Calculated properties

Formula; Symmetry; System; Method; Remark; Highest optical phonon frequency at Γ [1/cm]; experiment
wurtzite GaN; P63mc; +1.5% uniaxial strain along [11-20], other dimensions held; DFT (PBEsol); without LO-TO splitting; 667; unstrained GaN (P63mc): highest zone-centre phonon = 692 cm⁻¹ (300 K, inelastic x-ray scattering)
tetragonal SrAgSeH; No. 129; -; DFT (PBE); without LO-TO splitting; 844; -
hexagonal Ba3AlPO7; No. 186; -; SevenNet-0 (machine-learned potential); without LO-TO splitting; 1055; -
rhombohedral H3Cu2O3Br; No. 166; -; SevenNet-l3i5 (machine-learned potential); without LO-TO splitting; 3301; -
cubic TiMg; No. 221; -; DFT (r2SCAN); without LO-TO splitting; 292; -
tetragonal RbCaInP2; No. 115; biaxial ε_∥ = +2.4%, (001) plane; DFT (PBEsol); without LO-TO splitting; 307; -
tetragonal Fe2PtPd9; No. 123; -; EAM (force field); without LO-TO splitting; 224; -
GaAs; -; under biaxial strain of +2% in the (001) plane, other dimensions fixed; GFN1-xTB (tight binding); without LO-TO splitting; 199; unstrained GaAs (F-43m): highest zone-centre phonon = 268.2 cm⁻¹ (far-infrared ellipsometry)